alpha-tin in Fd-3m, no. 227, +1% axial strain in the [111] direction by r2SCAN → volume 35.6 A^3/atom [lab value: unstrained Sn (Fd-3m): volume = 34.19 Å³/atom (diffraction)]
zinc-blende GaSb in F-43m, +0.75% uniaxial strain along [111] by PET-MAD-S 1.6 (machine-learned potential) → volume 29.0 A^3/atom
ordered Cd0.25Hg0.75Te in P-43m, no. 215 by LDA → volume 33.1 A^3/atom
BN in F-43m, +1.5% uniaxial strain along [110] by GFN1-xTB (tight binding) → volume 6.0 A^3/atom [lab value: unstrained BN (F-43m): volume = 5.91 Å³/atom (diffraction)]
α-hafnium by r2SCAN → volume 22.3 A^3/atom [lab value: volume = 22.35 Å³/atom (diffraction)]
AuCu3-type LaPd3 by PBE → volume 18.9 A^3/atom [lab value: volume = 18.85 Å³/atom (diffraction)]
ruthenium aluminide (RuAl) in R-3m, no. 166 by PET-OMAD-S (machine-learned potential) → volume 13.2 A^3/atom [lab value: RuAl (Pm-3m): volume = 13.39 Å³/atom (diffraction)]
ω-titanium by PBEsol → volume 16.5 A^3/atom [lab value: Ti (P63/mmc): volume = 17.66 Å³/atom (diffraction)]
zinc-blende silicon carbide, +1% equibiaxial strain in (110) by PBE → volume 10.7 A^3/atom [lab value: unstrained SiC (F-43m): volume = 10.35 Å³/atom (diffraction)]
D022 TaAl3 in I4/mmm by EAM (force field) → volume 16.8 A^3/atom [lab value: volume = 15.75 Å³/atom (293 K, diffraction)]
Al2AsP in P-4m2 by LDA → volume 21.2 A^3/atom
titanium mononitride (TiN), at 3 GPa by SevenNet-0 (machine-learned potential) → volume 9.5 A^3/atom [lab value: TiN (Fm-3m) at ambient pressure: volume = 9.51 Å³/atom (diffraction)]
TaNbP2 in P4/mmm by r2SCAN → volume 16.1 A^3/atom
B2AlAs3 in I-4m2 by LDA → volume 16.1 A^3/atom
ordered Ge0.25Si0.75 in P3m1, no. 156 by GFN1-xTB (tight binding) → volume 22.6 A^3/atom
Al2GaN3 in I4/mmm, no. 139, +3% axial strain in the [100] direction by PET-OMat-S (machine-learned potential) → volume 9.0 A^3/atom
KLiS in P4/nmm by LDA → volume 20.0 A^3/atom
rubidium azide (RbN3) in P4/mmm, no. 123, at 12 GPa by SCAN → volume 14.5 A^3/atom
potassium telluride (K2Te) in Fm-3m, no. 225, +2% equibiaxial strain in (001) by r2SCAN → volume 46.8 A^3/atom [lab value: unstrained K2Te (Fm-3m): volume = 45.15 Å³/atom (diffraction)]
wurtzite InAs in P63mc by PBE → volume 29.6 A^3/atom [lab value: InAs (F-43m): volume = 27.79 Å³/atom (diffraction)]
antifluorite Mg2Sn in Fm-3m by LAK → volume 26.6 A^3/atom [lab value: volume = 25.73 Å³/atom (diffraction)]
CsCl-type AgSc by PBE → volume 20.4 A^3/atom [lab value: volume = 19.86 Å³/atom (diffraction)]
B2 MgSc by r2SCAN → volume 23.3 A^3/atom
hexagonal lanthanum oxysulfide by PET-OMat-S+D3(BJ) (machine-learned potential) → volume 19.4 A^3/atom [lab value: volume = 19.70 Å³/atom (diffraction)]